First-principles data

1. S in C2/m: GGA-PBE (remark: doubtful) volume per atom 19.9 Å³/atom [experiment: S (Fddd): volume = 25.76 Å³/atom (298 K, diffraction)]
2. Li2S4SnSr in I-42m, tetragonal, +2.4% uniaxial strain parallel to [100]: GGA-PBEsol volume per atom 21.8 Å³/atom [experiment: unstrained Li2S4SnSr (I-42m): volume = 21.94 Å³/atom (296 K, diffraction)]